{"compound": "AgBGeO4", "space_group": "#82", "method": "HISS", "theoretical direct band gap [eV]": 5.412}
{"compound": "ZnMg5S2Se2Te2", "space_group": "#1", "method": "HSE", "theoretical direct band gap [eV]": 2.678}
{"compound": "lithium tin iodide Li2SnI6", "space_group": "#148", "method": "RS-DDH", "theoretical direct band gap [eV]": 2.461}
{"compound": "NaCl-type barium oxide", "method": "WC", "theoretical direct band gap [eV]": 1.842, "measured": "smallest direct gap = 3.98 eV (NaCl type, single crystal, 2 K, direct gap at X point)"}
{"compound": "BaHfP2O8", "space_group": "C2/m", "system": "+1.5% uniaxial strain along [001]", "method": "DD-PBE0+SOC", "theoretical direct band gap [eV]": 8.715}
{"compound": "β-lutetium pyrosilicate", "method": "PBE0-1/3", "theoretical direct band gap [eV]": 8.112, "measured": "optical gap = 7.15 eV (10 K, exciton peak in synchrotron VUV luminescence excitation)"}
{"compound": "monoclinic Cu2SiS3", "method": "PBEsol+D3(BJ)", "theoretical direct band gap [eV]": 1.111, "measured": "band gap = 2.56 eV (powder)"}
{"compound": "YFI2", "space_group": "#194", "system": "(11-20) biaxial strain, ε = -3%", "method": "r2SCAN+D3(BJ)-ATM", "theoretical direct band gap [eV]": 2.869}
{"compound": "Al7P4As3", "space_group": "#160", "method": "HSE", "theoretical direct band gap [eV]": 3.066}
{"compound": "cesium mercury bismuth fluoride CsHgBiF6", "space_group": "#143", "method": "DD-RSH-CAM", "theoretical direct band gap [eV]": 6.807}
{"compound": "potassium nitrate (KNO3)", "space_group": "#59", "method": "r²SCAN", "theoretical direct band gap [eV]": 3.681}
{"compound": "lead magnesium tin selenide Pb2MgSnSe4", "space_group": "#10", "method": "HSE", "theoretical direct band gap [eV]": 0.190}
{"compound": "indium gallium phosphide InGa6P7", "space_group": "#160", "system": "(0001) biaxial strain, ε = +2%", "method": "HSE", "theoretical direct band gap [eV]": 1.799, "strain energy per atom [meV atom⁻¹]": 9.710, "half-trace of the in-plane stress tensor (compression negative) [GPa]": 3.563}
{"compound": "NaSrInF6", "space_group": "P312", "system": "at 7.5 GPa", "method": "HSEsol", "theoretical direct band gap [eV]": 8.015}
{"compound": "silver hafnium tungsten oxide Ag2HfWO6", "space_group": "#148", "system": "lattice parameters set to Na2HfWO6 values", "method": "HSE", "theoretical direct band gap [eV]": 3.174}
{"compound": "4H-zinc sulfide", "system": "uniaxial strain ε = +0.8% along [0001]", "method": "WC", "theoretical direct band gap [eV]": 2.361, "measured": "unstrained ZnS (4H, P63mc): band gap = 3.85 eV"}
{"compound": "tin silicide SnSi3", "space_group": "#160", "method": "HSE", "theoretical direct band gap [eV]": 0.639}
{"compound": "Al5GaP3As3", "space_group": "#156", "method": "HSE", "theoretical direct band gap [eV]": 2.394}
{"compound": "barium strontium oxide Ba3Sr4O7", "space_group": "#71", "system": "uniaxial strain ε = -1.2% along [001]", "method": "optB86b-vdW", "theoretical direct band gap [eV]": 2.470}
{"compound": "scandium aluminum nitride ScAl4N5", "space_group": "#119", "system": "under uniaxial strain of -2.25% in the [100] direction, other dimensions fixed", "method": "r2SCANh", "theoretical direct band gap [eV]": 3.703, "measured": "Sc0.20Al0.80N (wurtzite, P63mc): band gap = 5.4 eV (film, optical absorption)"}
{"compound": "SrSb2SnO6", "space_group": "#146", "system": "uniaxial strain ε = +3% along [0001]", "method": "GGA-PBEsol", "theoretical direct band gap [eV]": 2.989}
{"compound": "SnCaCu2SSe3", "space_group": "#8", "method": "PBE0+SOC", "theoretical direct band gap [eV]": 2.243}
{"compound": "rubidium hexafluorobromate (RbBrF6)", "space_group": "#166", "method": "DD-RSH-CAM", "theoretical direct band gap [eV]": 8.139}
{"compound": "tin titanium oxide SnTiO3", "space_group": "#11", "system": "(010) biaxial strain, ε = -1.2%", "method": "DSH", "theoretical direct band gap [eV]": 3.589}
{"compound": "gallium aluminum nitride GaAl3N4", "space_group": "#160", "system": "12 GPa", "method": "N12-SX", "theoretical direct band gap [eV]": 5.024, "measured": "Al0.75Ga0.25N (alloy, wurtzite, P63mc): band gap = 5.25 eV (film, 300 K, deep-UV photoluminescence)"}
{"compound": "SbN9", "space_group": "R-3", "system": "at 6 GPa", "method": "r2SCAN+rVV10", "theoretical direct band gap [eV]": 2.418}
{"compound": "half-Heusler PtTiGe", "system": "uniaxial strain ε = -1% along [111]", "method": "rMS-RPBEl", "theoretical direct band gap [eV]": 1.897}
{"compound": "YNbO4", "space_group": "P2/c", "system": "+2.4% uniaxial strain along [100]", "method": "revTPSS", "theoretical direct band gap [eV]": 3.954, "measured": "unstrained YNbO4 (monoclinic fergusonite, C2/c): band gap = 4.55 eV (powder, UV-vis diffuse reflectance)"}
{"compound": "K2Mg2PBi", "space_group": "P4mm", "method": "r²SCAN", "theoretical direct band gap [eV]": 1.229}
{"compound": "ilmenite-type lithium metaarsenate", "method": "DD-RSH-CAM", "theoretical direct band gap [eV]": 7.896}
{"compound": "hafnium tin oxide HfSnO4", "space_group": "#119", "method": "GLLB-SC", "theoretical direct band gap [eV]": 6.173}
{"compound": "scandium aluminum nitride ScAlN2", "space_group": "#115", "system": "(001) biaxial strain, ε = +1%", "method": "SCAN", "theoretical direct band gap [eV]": 3.281}